Formula	Symmetry	Case	Theory	Remark	Result	lab value
Ge2As2Te5	P-3m1, trigonal	uniaxial strain ∥ [11-20]: +3%	PBE0@PBE	doubtful: the k-points may have missed a band edge, or a crossing of bands	calculated band-gap energy 1.00 eV	-
K2W3O9	P-3m1	-0.5% uniaxial strain along [11-20]	PBEsol	-	average transverse strain 0.137 %	-
CsCl-type CsAu	-	-	PET-OMAD-S (machine-learned potential)	-	volume per atom 36.0 Å³ per atom	volume 38.71 Å³/atom (diffraction)
LaLuAl2O6	Fm-3m, cubic	-	AM05	doubtful: it includes the strain energy of another functional's geometry	formation energy -3.25 eV atom⁻¹	-
SrSnO2	P4mm, tetragonal	-	r²SCAN+D3(BJ)	-	volume per atom 16.8 Å³ per atom	-
Cs2AgTiF6	Fm-3m, cubic	-	PBE	doubtful: the average over energy may be far from the value at the Fermi level itself, and can even change the other way	density of states within about 0.2 eV of the Fermi energy 0.794 states/eV per atom	-
BiRuFe2O6	R3, rhombohedral	-	HSE06	-	maximum spin magnetic moment on a single atom 3.938 μB	-
CaCdCo4O8	F-43m, cubic	pressure: 10 GPa	PBE	-	volume per atom 10.3 Å³ per atom	-